{"formula": "hcp titanium", "case": "ε_biax = -1.6% in the (0001) plane", "xc": "DFT-r2SCAN", "frequency of the lowest Γ-point optical mode (negative values denote imaginary frequencies) [cm^-1]": 143.3, "phonon-limited basal-plane resistivity at 300 K [μΩ cm]": 43.77, "e-ph resistivity at 300 K (I ∥ c) [μΩ cm]": 40.58, "e-ph coupling constant": 0.500, "conduction-electron mean free path at 300 K [nm]": 3.199, "experiment": "unstrained Ti (P63/mmc): resistivity 45.35 μΩ cm (single crystal, in the basal plane, 273 K), resistivity 48 μΩ cm (single crystal, along c, 273 K); unstrained Ti (hcp, P63/mmc): electron–phonon coupling constant 0.38"}
{"formula": "carbon", "sg": "Fd-3m", "case": "at a pressure of 5 GPa", "xc": "GW (G0W0 from PBE)", "theoretical lowest direct bandgap [eV]": 7.415, "experiment": "C (diamond, Fd-3m) at ambient pressure: smallest direct gap 7.3 eV (Γ25'v to Γ15c)"}
{"formula": "In2NSb", "sg": "R3m", "case": "fixed In2NAs cell", "xc": "DFT-r2SCAN", "c-axis resistivity scaling figure of merit (ρ_0λ) [10⁻¹⁶ Ω m²]": 56.56}
{"formula": "B1 barium oxide", "xc": "DFT (LDA)", "ν_VRH": 0.296, "longitudinal sound speed in the polycrystalline material [km/s]": 4.735, "v_t (polycrystal) [km/s]": 2.549, "Θ_D (elastic) [K]": 310.4, "experiment": "Poisson's ratio 0.297 (rock salt, 298 K, adiabatic, Hill average of single-crystal constants, ultrasonic pulse), longitudinal speed of sound 4.523 km/s (rock salt, 298 K, adiabatic, Hill average of single-crystal constants, ultrasonic pulse), transverse speed of sound 2.473 km/s (rock salt, 280 K, adiabatic, Hill average of single-crystal constants, ultrasonic pulse), Debye temperature 296.4 K (rock salt, 280 K, from elastic constants, Hill average of single-crystal constants)"}
{"formula": "In2AlAs3", "sg": "I-4m2", "xc": "PET-OMAD-S (machine-learned potential)", "remark": "without LO-TO splitting", "highest phonon wavenumber at q = 0 (without LO–TO splitting) [cm^-1]": 338}
{"formula": "sodium chloride", "case": "ε_biax = +1.5% in the (001) plane", "xc": "DFT-r2SCAN", "remark": "without LO-TO splitting", "highest phonon wavenumber at q = 0 (without LO–TO splitting) [cm^-1]": 192, "experiment": "NaCl (Fm-3m): highest zone-centre phonon 164 cm⁻¹ (film, far-infrared transmission)"}
{"formula": "NbMoN2", "sg": "P63/mmc", "xc": "r²SCAN+SOC", "electronic DOS in a window of about ±0.2 eV centered on the Fermi energy [states/eV per atom]": 0.275}
{"formula": "WGeC2", "sg": "P3m1", "xc": "RPBE", "remark": "doubtful: it includes the strain energy of another functional's geometry", "formation energy from the elements [eV/atom]": 0.57}
{"formula": "galena (lead sulfide)", "xc": "DFT-r2SCAN", "conduction-band effective mass [mₑ]": 0.17, "experiment": "electron mass 0.16 m_e (halite)"}
{"formula": "sphalerite-type cadmium selenide", "case": "+1% biaxial strain in (001), no Poisson relaxation", "xc": "DFT-PBEsol", "average distance from each atom to its closest neighbor [angstrom]": 2.651, "shortest Se–neighbor distance in the first coordination shell [angstrom]": 2.651, "maximum first-shell bond length around selenium [angstrom]": 2.651}
{"formula": "CaGaSiH", "sg": "P3m1", "xc": "DFT-r2SCAN", "theoretical lowest direct bandgap [eV]": 1.553}
{"formula": "NaLi2Sb", "sg": "Fm-3m", "case": "at 7.5 GPa", "xc": "DFT-PBEsol", "remark": "without LO-TO splitting", "highest phonon wavenumber at q = 0 (without LO–TO splitting) [cm^-1]": 372}